DFT results

DFT-PBEsol run on C15 Ni2Sc, +1% biaxial strain parallel to (001), zero out-of-plane strain finished: density of states within about 0.2 eV of the Fermi level = 0.736 states/eV per atom, energy relative to the unstrained cell = 2.600 meV/atom, mean in-plane stress, positive in tension = 3.294 GPa
PET-MAD-S 1.6 (machine-learned potential) run on ZnCaO2 (P3m1) finished: volume = 14.5 Å³ per atom
DFT-PBEsol run on cubic zirconium dioxide (Fm-3m), pressurized to 3 GPa finished: volume = 10.7 Å³ per atom [observed: ZrO2 (Fm-3m) at ambient pressure: volume 10.99 Å³/atom (diffraction)]
DFT (r2SCAN) run on palladium finished: density of states within about 0.2 eV of the Fermi level = 2.136 states/eV per atom, mean Fermi velocity = 2.799 10⁵ m/s
PET-OMAD-S (machine-learned potential) run on SnGe7 (Amm2), +1% uniaxial strain along [100] finished: volume = 24.4 Å³ per atom
vdW-DF2 run on titanium monosilicide (Cmmm), +3% biaxial strain parallel to (100), zero out-of-plane strain finished: computed band gap = 0.00 eV [observed: unstrained TiSi (Pnma): band gap 0 eV (metallic, no gap)]
DFT-PBEsol run on InGaCu2Se4 (I-4), biaxial ε_∥ = -1.2%, (001) plane finished: volume = 22.5 Å³ per atom
DFT-PBEsol run on MgZnO2 (R3m), +2.4% biaxial strain in the (0001) plane, other dimensions held finished: mean distance to the nearest neighbour = 1.996 Å, shortest distance from Mg to its first shell of neighbours = 2.002 Å, longest distance from Mg to its first shell of neighbours = 2.002 Å
DFT (LDA) run on alpha-alane finished: shear modulus (Hill average) = 49.88 GPa, Young's modulus (Hill average) = 105.5 GPa, elastic constant C11 = 94.66 GPa, elastic constant C12 = -6.71 GPa, elastic constant C13 = 17.56 GPa
PBE+D3(BJ) run on Mo4Se5Te3 (P3m1), +1.2% biaxial strain in the (0001) plane finished: strain normal to the (0001) plane = -0.511 %
SevenNet-l3i5+D3(BJ) (machine-learned potential) run on stannic oxide (P-3m1) finished: volume = 13.3 Å³ per atom [observed: SnO2 (P42/mnm): volume 11.92 Å³/atom (diffraction)]
LAK run on NbZrHfN3 (Imm2), -1% uniaxial deformation along [100] finished: density of states within about 0.2 eV of the Fermi level = 0.305 states/eV per atom
DFT-PBEsol run on bismuth(III) arsenate (P2_1/c) finished: formation energy = -1.33 eV per atom [observed: BiAsO4 (phase not stated): formation enthalpy -795.21 kJ/mol (298.15 K)]
PET-OMat-S (machine-learned potential) run on Ni7Co2Fe2Mn (Pmmm), biaxial ε_∥ = -3%, (001) plane finished: energy relative to the unstrained cell = 14.96 meV/atom, mean in-plane stress, positive in tension = -7.828 GPa
rev-vdW-DF2 run on SbBN2 (P-3m1), +1.5% uniaxial deformation along [0001] finished: lattice constant a = 2.861 Å, lattice constant c = 16.08 Å, density = 4.678 g/cm³, mean distance to the nearest neighbour = 1.843 Å, shortest distance from B to its first shell of neighbours = 1.652 Å, longest distance from B to its first shell of neighbours = 1.652 Å
PBE+D3(BJ) run on MoWSe4 (Pmma), biaxial ε_∥ = +1%, (001) plane finished: volume = 20.1 Å³ per atom